DFT results

crystal  symmetry  method  volume [Å³/atom]  experiment
Hf2V2Rh  I4/mmm  r2SCAN meta-GGA  17  -
BaSn3S4  Cmcm  r2SCAN+rVV10  28  -
BaPbTeSe  P4/mmm  r2SCAN+rVV10  36  -
monoclinic MnTa5  C2/m  r2SCAN meta-GGA  17  -
orthorhombic S2SeTa  Pnma  r2SCAN meta-GGA  23  -
low-cristobalite aluminum orthophosphate  C222_1  r2SCAN meta-GGA  15  AlPO4 (P3221): volume = 12.88 Å³/atom (298 K, diffraction)
cubic Ag2GaMg  Fm-3m  r2SCAN meta-GGA  17  -
tetragonal NiPPd  P4/nmm  r2SCAN meta-GGA  13  -
C21H14FIO2S  P-1  r2SCAN+rVV10  11  -
Ra2MnNbO6  I4/mmm  r2SCAN+U  14  -
Rb2K3OsO6  C2/m  r2SCAN meta-GGA  18  -
tetragonal Mg2PoSe  I-42d  r2SCAN+rVV10  31  -
orthorhombic CuKSe3Th  Cmcm  r2SCAN+rVV10  27  -
PbYb2AlF9  P-1  r2SCAN meta-GGA  14  -
tetragonal AgMnPd2  I4/mmm  r2SCAN meta-GGA  16  -
rhombohedral LaSe2Y  R3m  r2SCAN+rVV10  26  -
monoclinic Ca3PdPt  P2_1/c  r2SCAN meta-GGA  26  -
orthorhombic BaCaCdSe3  Cmcm  r2SCAN+rVV10  28  -
monoclinic arachno-tetraborane  P2_1/c  r2SCAN+rVV10  8  -
V5Pt4Ga  P4/mmm  r2SCAN meta-GGA  14  -
orthorhombic PY2  Pnma  r2SCAN meta-GGA  25  -
hexagonal BaIn4Mg6  P-6m2  r2SCAN meta-GGA  26  -
tetragonal americium(III) oxychloride  P4/nmm  r2SCAN meta-GGA  18  volume = 18.08 Å³/atom (diffraction)
Y3Co2Sn3  Cmcm  r2SCAN meta-GGA  22  -